We ran r²SCAN on NbVB4 in P6/mmm and found that its resistivity at 300 K of a square wire 8 nm wide in r2SCAN is 18.5 μΩ cm.

We ran r²SCAN on BaSb2O6 in P-31m, no. 162 (remark: without LO-TO splitting) and found that its highest zone-center phonon frequency is 661 cm⁻¹.

We ran r²SCAN on LaRh2Sb2 in P4/nmm, no. 129 and found that its density is 8.97 g/cm³, its energy above competing phases is -22 meV/atom, its cohesive energy is 4.93 eV/atom and its states at Fermi level is 0.58 per eV per atom.

When Ru3OsSi4 in Im-3m, no. 229 is calculated with r²SCAN, the density is 10.11 g/cm³, the energy above competing phases is 16 meV/atom, the cohesive energy is 6.28 eV/atom and the states at Fermi level is 0.12 per eV per atom.

We ran r²SCAN on RbNaCoH5 in Pmmm, no. 47 and found that its net magnetic moment is 0.00 μB per atom.

We ran r²SCAN+rVV10 on LiTe3 in I4/mmm and found that its volume is 29.2 Å³ per atom. In experiments on LiTe3 (P-3c1), the volume is 29.25 Å³/atom (diffraction).

When MoSb2O6 in Fmm2, no. 42 is calculated with HSE, the calculated least direct gap is 3.05 eV.

We ran HSE on CuInSi2As4 in I-4, no. 82 and found that its calculated band gap is 1.33 eV.

When Tl2TiF6 in P-3m1, no. 164 is calculated with r²SCAN+rVV10, the net magnetic moment is 0.00 μB per atom.

We ran r²SCAN+rVV10, averaged at 300 K on BaAu2S2 in I41/amd, no. 141 and found that its mean hole mass is 0.79 mₑ.

We ran HSE on Li2AgAs in F-43m, no. 216 and found that its volume is 15.6 Å³ per atom.

We ran Boltzmann equation in r²SCAN+rVV10, with Cl's mass set to 4 on DyOCl in R-3m (temperature: 300, mass of: Cl, mass: 4.0) and found that its mean lattice thermal conductivity at 300 K by the Boltzmann equation in r2SCAN, with one element's mass changed is 21.02 W/(m K), its mean lattice thermal conductivity with one isotope of each element at 300 K by the Boltzmann equation in r2SCAN, with one element's mass changed is 21.19 W/(m K), its mean width of the phonons, as a share of their frequency, at 300 K by the Boltzmann equation in r2SCAN, with one element's mass changed is 1.1 %, its share of the lattice thermal conductivity that is tunnelling between modes at 300 K by the Boltzmann equation in r2SCAN, with one element's mass changed is 1 %, its share of the heat-carrying phonons' scattering that is by four-phonon collisions at 300 K by the Boltzmann equation in r2SCAN, with one element's mass changed is 3 % and its free path beyond which half of the heat is carried at 300 K by the Boltzmann equation in r2SCAN, with one element's mass changed is 115.9 nm.

We ran phonons alone in PBEsol, at 300 K on ZrGeAs in P4/nmm, no. 129 and found that its mean free path of electrons at 300 K is 8.8 nm.

We ran r²SCAN, of the electrons alone, at long wavelengths on NaCl-type CuCl and found that its refractive index is 2.422 and its birefringence is 0.000. In experiments on CuCl (F-43m), the refractive index is 1.915 (single crystal, at 5000 nm).

We ran GGA-PBE on CaTc2Si2C in P4/mmm, no. 123 and found that its formation energy is -0.35 eV per atom.

When CaRhH7 in Imm2 is calculated with r²SCAN, the formation energy is -0.33 eV per atom.

When CsHfIO6 in P4122, no. 91 is calculated with HSE, the calculated least direct gap is 2.39 eV.

We ran r²SCAN+rVV10 on NaInTeSe in Fmmm, no. 69 and found that its formation energy is -0.84 eV per atom.

We ran r²SCAN on NaMgBO3 in P213 and found that its density is 2.61 g/cm³ and its cohesive energy is 5.53 eV/atom.

We ran PBEsol, harmonic on B2 YZn (at: M) and found that its lowest optical phonon at Γ (negative if imaginary) by PBEsol is 148 cm⁻¹, its highest phonon at Γ without the LO shift by PBEsol is 148 cm⁻¹, its lowest phonon among the waves that double the cell (negative if imaginary) by PBEsol is 42 cm⁻¹, its most imaginary phonon (negative, or 0 if there is none) by PBEsol is 0 cm⁻¹, its top of the phonon spectrum by PBEsol is 174 cm⁻¹ and its mean phonon frequency by PBEsol is 113 cm⁻¹.

When MgPt2Al in P4/mmm, no. 123 is calculated with r²SCAN, the volume is 15.0 Å³ per atom.

We ran r²SCAN on BaLaNi3As3O in P4/nmm, no. 129 and found that its formation energy is -1.32 eV per atom.

When CsVTeO6 in P41, no. 76 is calculated with r²SCAN, the density is 5.28 g/cm³, the energy above competing phases is 21 meV/atom and the cohesive energy is 4.61 eV/atom.

When monoclinic Ga2O3 is calculated with r²SCAN+rVV10, the lowest optical vibration is 111 cm⁻¹, the highest vibration at Γ, with the longitudinal shift is 796 cm⁻¹ and the total width of the hyperbolic ranges is 498 cm⁻¹.